DD-RSH-CAM run on ZnTe (F-43m), -1% biaxial strain in the (001) plane finished: calculated minimum vertical band gap = 2.631 eV [measured: unstrained ZnTe (F-43m): band gap = 2.26 eV]
HSE06+D3 run on tetragonal CHN (I4mm), under 6 GPa finished: calculated minimum vertical band gap = 7.311 eV
M06-SX run on YPb2NbO6 (yttrium lead niobium oxide) (C2/m) finished: calculated minimum vertical band gap = 3.502 eV
HSE06+D3(BJ) run on 4H-SnS2 (P6_3mc), under 6 GPa finished: calculated minimum vertical band gap = 2.188 eV [measured: SnS2 (P-3m1) at ambient pressure: smallest direct gap = 2.88 eV (optical measurement)]